Calculated properties

With optB86b-vdW, we obtain for 2Ha-TaSe₂ a density of 8.60 g/cc, a ΔE vs. competing phases of -57 meV per atom and a density of states at the Fermi energy of 0.86 per eV per atom. Experiment gives it a density of 8.669 g/cm³ (2H).
Calculations on Rb₄WRe₂O₁₂ in P-3, no. 147 with DFT-r2SCAN yield a net magnetization of 0.00 μB per atom.
Calculations on Ba₄Ti₃SnO₁₂ in Cm, no. 8 (no spin) with r2SCAN+rVV10 yield a formation energy of -3.25 eV/atom.
With DFT-HSE06, we obtain for cubic RbPbCl₃ a computed Eg^dir of 2.65 eV.
Calculations on GeOS in Cmc2₁, no. 36 with DFT-HSE06 yield a computed Eg^dir of 4.22 eV.
Calculations on ZrB₁₂ in Fm-3m, no. 225 with DFT-r2SCAN yield a formation energy of -0.23 eV/atom.
With DFT-r2SCAN, we obtain for Sr₄Ga₃Al₃O₁₂Te in P-43n, no. 218 a density of 3.71 g/cc, a ΔE vs. competing phases of 22 meV per atom and a cohesive energy of 5.53 eV/atom.
Calculations on LiCdBS3 in Cc with r2SCAN+rVV10 yield a cell volume per atom of 19.8 Å3/atom.
Calculations on KAl(SeO₄)₂ in P-3, no. 147 with DFT-r2SCAN yield a density of 3.44 g/cc, a ΔE vs. competing phases of -40 meV per atom and a cohesive energy of 4.18 eV/atom.
Calculations on RbZn₂ScS₄ in P-3m1, no. 164 (temperature: 300) with Boltzmann equation in PET-MAD, on a structure that the potential relaxed and DFT didn't yield a relative weight of the Wigner coherence term in κ_lat at 300 K (BTE with an ML interatomic potential) of 3 %, a 4-phonon scattering normalised by total scattering for heat-transporting modes at 300 K (phonon Boltzmann equation, MLFF) of 9 % and a phonon MFP at 50% of cumulative κL at 300 K from the Boltzmann transport equation with an MLIP of 29.3 nm.
With linear response in PBEsol, we obtain for CoCuBe₂ in P4/mmm, no. 123 an electron-phonon coupling constant λ of 0.18.
With DFT-r2SCAN, we obtain for Mg₂PtH₂ in I4/mmm, no. 139 a formation energy of -0.34 eV/atom.
With DFT-r2SCAN, we obtain for LiAg₂ in P6/mmm, no. 191 a computed band-gap energy of 0.00 eV.
With DFT-r2SCAN, we obtain for KLaF₄ in P4/mmm, no. 123 an εs of 7.5.
With DFT-HSE06, we obtain for Cs₄TeO₅ in I4, no. 79 a cell volume per atom of 24.5 Å3/atom.
Calculations on Na₄LiAuBi₂ in P-6m2, no. 187 with DFT-r2SCAN yield a cell volume per atom of 26.7 Å3/atom.
Calculations on ScZrGe in P4/nmm with DFT-PBEsol yield a computed band-gap energy of 0.00 eV.
With DFT-r2SCAN, we obtain for Ho₆BiSbO₆ in Cm, no. 8 (temperature: 300) a lattice thermal conductivity along the c axis at 300 K (BTE, r2SCAN) of 1.41 W m-1 K-1.
Calculations on Li2ZnMo2N4 in R-3m (temperature: 300) with Boltzmann equation in PET-MAD, on a structure that the potential relaxed and DFT didn't yield a relative weight of the Wigner coherence term in κ_lat at 300 K (BTE with an ML interatomic potential) of 1 %, a 4-phonon scattering normalised by total scattering for heat-transporting modes at 300 K (phonon Boltzmann equation, MLFF) of 10 %, a phonon MFP at 50% of cumulative κL at 300 K from the Boltzmann transport equation with an MLIP of 23.8 nm, an a-axis lattice thermal conductivity at 300 K (BTE, machine-learned potential) of 30.46 W m-1 K-1, a κ_lat along the b axis at 300 K from the phonon Boltzmann equation with a machine-learned potential of 30.46 W m-1 K-1 and a c-axis lattice thermal conductivity at 300 K from the Boltzmann transport equation with a machine-learned potential of 2.49 W m-1 K-1.
With DD-r2SCANH with spin-orbit coupling, we obtain for SrCdSbBr in P-3m1, no. 164 a computed band-gap energy of 1.41 eV.
With vdW-DF3-opt2, we obtain for AlTe in P63/mmc a density of 4.13 g/cc and a ΔE vs. competing phases of -11 meV per atom.
With DFT-r2SCAN, we obtain for Lu₂O₃ in R-3c, no. 167 a computed Eg^dir of 4.60 eV. Measurements on Lu2O3 (Ia-3) find a band gap of 5.5 eV (optical edge).
With rev-vdW-DF2, we obtain for NH4OF5 in Fmm2 a computed band-gap energy of 2.92 eV.
Calculations on Ti₃O₄ in I4/mmm, no. 139 (wavelength: 633, thickness: 10) with DFT-r2SCAN yield a b* (yellowness/blueness) of 8, a chroma C* of 8, a solar absorptance of a flat surface of 19 %, a light transmittance τv for a 10-nm-thick layer of 59 % and a width of the photon-energy interval showing hyperbolic behaviour of 0.59 eV.
With r2SCAN, for the best-conducting or the mean polarisation, we obtain for ScNbB4 in P6/mmm (wavelength: 633, thickness: 10) (remark: above a zero of ε1 at 0.77 eV that is too damped to count) a lowest plasmon energy for the electric field along the most conductive direction or averaged over directions of 21.91 eV.
Calculations on Zr₃Ti₃PtBi₂ in P-62m, no. 189 with DFT-PBEsol yield a computed band-gap energy of 0.00 eV.
With DFT-r2SCAN, we obtain for NaLiI2 in Pmn21 a high-frequency dielectric constant of 2.86, a frequency of the lowest Γ-point optical mode of 17 1/cm, a highest optical phonon frequency for q → 0 including the nonanalytic term of 299 1/cm and a mean wavenumber of the polar vibrational modes of 78 1/cm.
Calculations on LuMgCd₂ in Fm-3m, no. 225 with DFT-r2SCAN yield a r2SCAN square-wire resistivity ρ (w = 8 nm, T = 300 K) of 20.1 micro-ohm cm.
Calculations on LiGaGeO₄ in Imma, no. 74 with DFT-HSE06 yield a computed Eg^dir of 5.43 eV, a density of 5.15 g/cc and a ΔE vs. competing phases of 35 meV per atom.
With r2SCANh, we obtain for NaTl(IO₃)₂ in R3, no. 146 a computed band-gap energy of 4.32 eV.
With DFT-HSE06, we obtain for ordered Te₂I₀.₅Br₀.₅ in C2/m, no. 12 a computed band-gap energy of 0.39 eV.
Calculations on TiTe in P4/nmm with anisotropic Eliashberg theory in PBEsol yield a superconducting critical temperature Tc (anisotropic Migdal–Eliashberg) of 0.9 K.